r2SCAN+D3(BJ) predicts that AlN [Fm-3m] has a computed minimum direct band gap of 6.599 eV. In the lab, AlN (F-43m) shows a smallest direct gap of 5.93 eV (film, spectroscopic ellipsometry).
DFT (PBEsol) gives ordered Ge₀.₅Si₂Sn₀.₅C₂ [I4̄] (uniaxial [001] strain of +1.5%, laterally clamped) a computed minimum direct band gap of 1.018 eV.
DD-RSH-CAM predicts that LiZn₂AlO₄ [I4̄2m] has a computed minimum direct band gap of 6.433 eV.
HSE06 hybrid DFT predicts that LiTl₂GaF₆ [P3̄m1] has a computed minimum direct band gap of 6.065 eV.
HSEsol predicts that Nb₄Rh₄Ga₂BiSb [I4̄] has a computed minimum direct band gap of 0.975 eV, a hole conductivity effective mass (directional harmonic mean) of 0.432 m₀, a G_VRH of 76.21 GPa, a modulus of elasticity (Hill average) of 201.4 GPa, an elastic stiffness c11 of 276.7 GPa and an elastic stiffness c12 of 145.0 GPa.
RS-DDH predicts that Zn2SSe [P-4m2] has a computed minimum direct band gap of 2.780 eV.
DFT (PBEsol) gives delafossite copper(I) aluminate [R3̄m] a computed minimum direct band gap of 2.523 eV.
HSE06 hybrid DFT predicts that Ba2YTaO6 [C2/m] (on the lattice of Ba2LaTaO6) has a computed minimum direct band gap of 4.846 eV. In experiments on unstrained Ba2YTaO6 (Fm-3m), the band gap is 4.6 eV (powder, diffuse reflectance).
DFT (PBEsol) gives ordered Sc₀.₂₅Al₀.₇₅N [R3m] (biaxial ε∥ = -0.75%, (0001) plane) a computed minimum direct band gap of 3.201 eV.
evGW0@r2SCAN predicts that ordered InP₀.₅Sb₀.₅ [Cm] has a computed minimum direct band gap of 0.472 eV.
HISS gives B₂PAs [I4̄2d] (uniaxial [110] strain of -4.5%) a computed minimum direct band gap of 1.827 eV.
r2SCAN0+SOC gives ordered In₀.₆Al₀.₄Sb₀.₄As₀.₆ [R3m] a computed minimum direct band gap of 0.850 eV.
HSE06 hybrid DFT gives Pb₂MgCrO₆ [I4/m] (remark: doubtful) a computed minimum direct band gap of 1.300 eV.
r2SCAN meta-GGA gives palladium diphosphide [C2/c] (uniaxial [001] strain of -1.6%) a computed minimum direct band gap of 0.949 eV.
BEEF-vdW predicts that Ge3SSe2 [C2/c] has a computed minimum direct band gap of 0.204 eV.
DFT-LDA predicts that Ba₂BiI [R3̄m] has a computed minimum direct band gap of 0.694 eV.